Calculated properties

tetragonal Pt$_{3}$In in I4/mmm, no. 139
functional: PET-OMat-S (machine-learned potential)
volume: 17 Å³/atom
expt.: Pt3In (Pm-3m): volume 15.86 Å³/atom (diffraction)

orthorhombic HfCoSi in Pnma, no. 62
functional: BEEF-vdW
density of states within about 0.4 eV of the Fermi level: 0.715 states/eV per atom

rhombohedral SnZrCl$_{6}$ in R$\bar{3}$, no. 148, neutral $\mathrm{Sn_{Zr}}$, 32-atom cell
functional: HSE06
calculated widest gap near the Fermi level: 2.433 eV
calculated gap between filled and empty levels: 2.433 eV

trigonal MgBeZn$_{2}$Te$_{4}$ in P3m1, no. 156
functional: DD-RSH-CAM
calculated widest gap near the Fermi level: 3.010 eV
calculated gap between filled and empty levels: 3.010 eV

hexagonal Co$_{5}$Cu(11$\bar{2}$0) in P$\bar{6}$m2, no. 187, 3.7 Å film
functional: r2SCAN
density of states within about 0.2 eV of the Fermi level: 0.808 states/eV per atom
largest spin moment on one atom: 2.150 μB

lithium niobite (LiNbO$_{2}$), $\mathrm{Mg_{Li}}$, 1 in 8
functional: r2SCAN
substitution energy: 1.5 eV

Sr2Ag2PBi in P3m1, (11-20) surface, 9.3 Å film
functional: r2SCAN
remark: doubtful: it includes the strain energy of another functional's geometry
surface energy: 0.6 J/m2

stannite-type Cu$_{2}$ZnSnSe$_{4}$, $\mathrm{Zr_{Sn}}$, 1 in 5
functional: HSE06
calculated widest gap near the Fermi level: 1.005 eV
calculated gap between filled and empty levels: 1.005 eV
expt.: undoped Cu2ZnSnSe4 (kesterite, I-4): band gap 1.0 eV (approximate value)